Computed values

Formula	Space group	Case	Method	Volume per atom [A^3/atom]	expt.
GeSi6C	Amm2	+1.5% uniaxial strain along [001]	DFT-PBEsol	17.7	-
LuCr4C4	I4/m	-	SevenNet-0 (machine-learned potential)	10.4	-
HfPtS4	P1	at 1.5 GPa	r²SCAN+D3(BJ)	19.9	-
AgF2	Immm	+3% biaxial strain in the (010) plane	rev-vdW-DF2	14.5	unstrained AgF2 (Pbca): volume = 13.59 Å³/atom (diffraction)
ScBiO3	Cc	-	PET-MAD-S 1.6 (machine-learned potential)	13.7	ScBiO3 (C2): volume = 13.73 Å³/atom (diffraction)
BeHgMgS3	Imm2	-	DFT-r2SCAN	20.6	-
CTe2	Ibam	at 6 GPa	rVV10	22.3	-
In6GaAs6Sb	R3m	+1.2% biaxial strain in the (0001) plane	PET-OMat-S (machine-learned potential)	30.3	-